Task: estimate the HSE06 result for Cs2LiRhF6 (P-3m1).
Answer: theoretical smallest direct gap 4.768 eV

Task: estimate the HSE06 result for wurtz-stannite CdCu$_{2}$SiS$_{4}$.
Answer: theoretical smallest direct gap 2.340 eV
In experiments on it, the band gap is 2.45 eV (orthorhombic).

Q: What does HSE06 give for orthorhombic Cs$_{2}$TiSe$_{3}$ (Cmcm, orthorhombic) (+2% biaxial strain in the (010) plane, other dimensions held)?
A: The theoretical smallest direct gap is 2.027 eV, the energy relative to the unstrained cell is 4.235 meV/atom and the mean in-plane stress, positive in tension is 0.910 GPa.

Q: What does HSE06 give for cubic InB$_{3}$N$_{4}$ (P$\bar{4}$3m, cubic) (at 6 GPa)?
A: The theoretical smallest direct gap is 4.677 eV.

Task: estimate the B3PW91 result for trigonal Al$_{3}$NP$_{2}$ (P3m1, trigonal).
Answer: theoretical smallest direct gap 1.389 eV

Q: What does HSE06 give for tetragonal Rb$_{2}$CaCl$_{2}$I$_{2}$ (I4/mmm, tetragonal) (at 3 GPa)?
A: The theoretical smallest direct gap is 5.564 eV.

Task: estimate the AM05 result for RbLi2AsBr6 (R-3).
Answer: theoretical smallest direct gap 3.239 eV

Q: What does GW (G0W0@HSE06) give for tetragonal AlTaO$_{4}$ (I4$_{1}$md, tetragonal)?
A: The theoretical smallest direct gap is 4.940 eV.

Task: estimate the B3PW91 result for rhombohedral SrSbH (R3m, rhombohedral).
Answer: theoretical smallest direct gap 2.625 eV

Q: What does HSE06 give for CsTlCu2Br3Cl (P1)?
A: The theoretical smallest direct gap is 3.991 eV.

Q: What does GW (G0W0@HSE06) give for hexagonal BP (P$\bar{6}$m2, hexagonal)?
A: The theoretical smallest direct gap is 1.416 eV.
In experiments on BP (F-43m), the smallest direct gap is 4.25 eV (film, photo- and electroreflectance).

Task: estimate the r2SCAN result for trigonal BaSrSeSO$_{8}$ (P3m1, trigonal) (+0.5% biaxial strain in the (10-10) plane).
Answer: theoretical smallest direct gap 4.929 eV

Q: What does HSE06 give for antiperovskite Ca$_{3}$SnO (+2.25% biaxial strain in the (110) plane)?
A: The theoretical smallest direct gap is 0.359 eV, the energy relative to the unstrained cell is 9.768 meV/atom and the mean in-plane stress, positive in tension is 2.967 GPa.

Q: What does DD-r²SCANH give for trigonal Pb$_{2}$CaS$_{3}$ (P$\bar{3}$m1, trigonal)?
A: The theoretical smallest direct gap is 1.976 eV.

Task: estimate the r2SCAN result for monoclinic In$_{3}$Al$_{2}$GaN$_{6}$ (C2/m, monoclinic).
Answer: theoretical smallest direct gap 1.898 eV

Task: estimate the WC result for hexagonal LaCO$_{3}$F (P$\bar{6}$2m, hexagonal) (+3.6% shear strain between [0001] and [11-20]).
Answer: theoretical smallest direct gap 4.169 eV

Q: What does HISS give for Ag2InGaTe4 (I-42m)?
A: The theoretical smallest direct gap is 0.971 eV and the hole mass (harmonic mean over directions) is 0.213 m_e.
In experiments on AgGa0.5In0.5Te2 (alloy, I-42d), the band gap is 1.16 eV (film, 295 K, optical absorption edge).

Task: estimate the LAK result for rhombohedral Mg$_{3}$Zn$_{2}$S$_{3}$Se$_{2}$ (R3m, rhombohedral) (at 2 GPa).
Answer: theoretical smallest direct gap 3.205 eV

Q: What does r²SCAN0 give for trigonal MgSb$_{2}$O$_{6}$ (P$\bar{3}$1m, trigonal)?
A: The theoretical smallest direct gap is 5.576 eV.
In experiments on MgSb2O6 (P42/mnm), the optical gap is 4.05 eV (the middle of three measurements from 3.86 to 4.3 eV, at an unstated temperature).

Task: estimate the DD-r²SCANH result for Ba5P4 (Cmce) (+3% biaxial strain in the (001) plane, other dimensions held).
Answer: theoretical smallest direct gap 2.034 eV

Task: estimate the optB86b-vdW result for orthorhombic Bi$_{2}$ZrO$_{5}$ (Cmc2$_{1}$, orthorhombic).
Answer: theoretical smallest direct gap 2.735 eV

Task: estimate the vdW-DF-cx result for rhombohedral Pb$_{2}$CdSnSe$_{4}$ (R3m, rhombohedral) (-0.8% uniaxial strain along [0001]).
Answer: theoretical smallest direct gap 0.245 eV

Task: estimate the r2SCAN result for tetragonal MgGa$_{2}$SiO$_{6}$ (I4/m, tetragonal).
Answer: theoretical smallest direct gap 1.110 eV

Task: estimate the HSE06 result for tetragonal K$_{2}$NaInF$_{6}$ (I4/m, tetragonal) (on the lattice of Rb2NaInF6).
Answer: theoretical smallest direct gap 7.507 eV